Computed values

Q: What does PBEsol give for HfCoIn5 (space group P4/mmm) (remark: without LO-TO splitting)?
A: The top zone-centre optical mode is 211 cm^-1.

Q: What does r²SCAN give for CuMn₄Hf₅ (space group No. 123) (remark: doubtful; without LO-TO splitting)?
A: The top zone-centre optical mode is 181 cm^-1.

Task: estimate the MACE-MPA-0+D3(BJ) (machine-learned potential) result for AgCuBi2O2S2 (space group P-4m2) (remark: without LO-TO splitting).
Answer: top zone-centre optical mode 416 cm^-1

Q: What does SevenNet-0 (machine-learned potential) give for Cu₆Se (space group No. 166) (remark: doubtful: it relaxed to a cell whose proportions differ from the given one's by over 8%; without LO-TO splitting)?
A: The top zone-centre optical mode is 217 cm^-1.

Task: estimate the SevenNet-0 (machine-learned potential) result for Ba₂SrAs₂ (space group No. 164) (remark: without LO-TO splitting).
Answer: top zone-centre optical mode 113 cm^-1

Task: estimate the HSE06+D3 result for CBrN (space group No. 129) (remark: without LO-TO splitting).
Answer: top zone-centre optical mode 2329 cm^-1
When CBrN (Pmmn) is measured, the highest zone-centre phonon is 2190 cm⁻¹ (polycrystal, 78 K, Raman).

Q: What does SevenNet-l3i5 (machine-learned potential) give for Ba2Pd4AuP3 (space group P-4m2) (remark: without LO-TO splitting)?
A: The top zone-centre optical mode is 261 cm^-1.

Q: What does PET-OMat-S (machine-learned potential) give for RuW₂Ta₂ (space group No. 139) (remark: without LO-TO splitting)?
A: The top zone-centre optical mode is 205 cm^-1.

Task: estimate the PBEsol result for Mn₆C₂O (space group No. 113) (remark: without LO-TO splitting).
Answer: top zone-centre optical mode 710 cm^-1

Q: What does PBEsol give for Hg₅S₂Se₂Te (space group No. 12) (remark: without LO-TO splitting)?
A: The top zone-centre optical mode is 217 cm^-1.

Q: What does PET-OMat-S (machine-learned potential) give for Co₆Mn₃CrNb₂ (space group No. 12) (remark: without LO-TO splitting)?
A: The top zone-centre optical mode is 273 cm^-1.

Q: What does r²SCAN give for SnCoCuAg (space group No. 47) (+1.5% shear strain between [010] and [100]) (remark: without LO-TO splitting)?
A: The top zone-centre optical mode is 212 cm^-1.

Q: What does PBEsol give for Mn₈N (space group No. 225) (remark: doubtful; without LO-TO splitting)?
A: The top zone-centre optical mode is 649 cm^-1.

Q: What does MACE-MPA-0 (machine-learned potential) give for tetragonal TiCaO₃ (+0.75% uniaxial strain along [110]) (remark: without LO-TO splitting)?
A: The top zone-centre optical mode is 814 cm^-1.

Q: What does MACE-MPA-0 (machine-learned potential) give for Co₃Mn (space group No. 123) (remark: without LO-TO splitting)?
A: The top zone-centre optical mode is 226 cm^-1.

Task: estimate the SevenNet-0 (machine-learned potential) result for Eu2Zn7Al (space group P-4m2) (remark: without LO-TO splitting).
Answer: top zone-centre optical mode 208 cm^-1

Task: estimate the SevenNet-0 (machine-learned potential) result for NiSb₂O₆ (space group No. 65) (remark: without LO-TO splitting).
Answer: top zone-centre optical mode 715 cm^-1

Task: estimate the r²SCAN result for Ni₂NbV₃ (space group No. 123) (remark: without LO-TO splitting).
Answer: top zone-centre optical mode 250 cm^-1

Task: estimate the MACE-MPA-0 (machine-learned potential) result for GaMnSc₂ (space group No. 123) (remark: without LO-TO splitting).
Answer: top zone-centre optical mode 192 cm^-1

Task: estimate the optB88-vdW result for CdAuAgSiSe₄ (space group No. 82) (remark: without LO-TO splitting).
Answer: top zone-centre optical mode 373 cm^-1

Task: estimate the PET-OMat-S (machine-learned potential) result for Mn5Co2Ni5 (space group C2/m) (remark: without LO-TO splitting).
Answer: top zone-centre optical mode 266 cm^-1

Task: estimate the PET-OMat-S (machine-learned potential) result for Be₂Sn₂PbTe₅ (space group No. 107) (remark: without LO-TO splitting).
Answer: top zone-centre optical mode 474 cm^-1

Q: What does PBEsol give for ScNaTe₂ (space group No. 166) (remark: without LO-TO splitting)?
A: The top zone-centre optical mode is 244 cm^-1.

Q: What does SevenNet-l3i5 (machine-learned potential) give for Au₂TlSb (space group No. 123) (remark: without LO-TO splitting)?
A: The top zone-centre optical mode is 102 cm^-1.

Task: estimate the CHGNet 0.3.0 (machine-learned potential) result for Fe2Cr3O12 (space group P21/c) (on the lattice of Fe2Se3O12) (remark: without LO-TO splitting).
Answer: top zone-centre optical mode 817 cm^-1

Q: What does PBEsol give for Zn₂RbI₅ (space group No. 5) (remark: without LO-TO splitting)?
A: The top zone-centre optical mode is 207 cm^-1.

Q: What does MACE-MPA-0 (machine-learned potential) give for Pd₄Ni₃Co (space group No. 160) (remark: without LO-TO splitting)?
A: The top zone-centre optical mode is 260 cm^-1.

Task: estimate the PBEsol result for Na5NpO6 (space group C2/m) (remark: without LO-TO splitting).
Answer: top zone-centre optical mode 675 cm^-1

Q: What does MACE-MPA-0 (machine-learned potential) give for Fe₃Ti₅ (space group No. 65) (remark: without LO-TO splitting)?
A: The top zone-centre optical mode is 314 cm^-1.

Task: estimate the MACE-MPA-0 (machine-learned potential) result for Ga₆CoCa (space group No. 123) (remark: without LO-TO splitting).
Answer: top zone-centre optical mode 243 cm^-1

Task: estimate the r²SCAN result for CaSi₂ (space group No. 212) (remark: without LO-TO splitting).
Answer: top zone-centre optical mode 457 cm^-1
As measured, CaSi2 (layered Zintl phase, R-3m) has a highest zone-centre phonon of 415 cm⁻¹ (powder, Raman spectroscopy).

Q: What does MACE-MPA-0 (machine-learned potential) give for SnCd₂GeP₄ (space group No. 40) (remark: without LO-TO splitting)?
A: The top zone-centre optical mode is 335 cm^-1.